{"formula": "rocksalt zinc oxide", "case": "-0.75% strain applied along the [001] axis", "measured": "unstrained ZnO (P63mc): volume = 11.80 Å³/atom (diffraction)", "xc": "SCAN+rVV10", "average volume per atom [A^3/atom]": 9.7}
{"formula": "Ba3Y", "sg": "Fm-3m", "xc": "PET-OMat-S (machine-learned potential)", "average volume per atom [A^3/atom]": 52.6}
{"formula": "tetragonal LaSeBr", "sg": "#129", "xc": "rVV10", "average volume per atom [A^3/atom]": 28.3}
{"formula": "monoclinic GaAuSTe", "sg": "#9", "xc": "OFR2", "average volume per atom [A^3/atom]": 25.1}
{"formula": "tetragonal ZnCaSiTe4", "sg": "#82", "xc": "SevenNet-0 (machine-learned potential)", "average volume per atom [A^3/atom]": 34.2}
{"formula": "tetragonal ordered Sn0.1Ge0.3Si0.6", "sg": "#119", "xc": "vdW-DF2", "average volume per atom [A^3/atom]": 24.2}
{"formula": "monoclinic AlGa3PN3", "sg": "#6", "case": "+1.6% strain applied along the [100] axis", "xc": "hybrid DFT (HSE06)", "average volume per atom [A^3/atom]": 13.2}
{"formula": "cubic PtPdTi6", "sg": "#200", "case": "+2.25% isotropic strain within the (110) plane", "xc": "DFT (r2SCAN)", "average volume per atom [A^3/atom]": 16.2}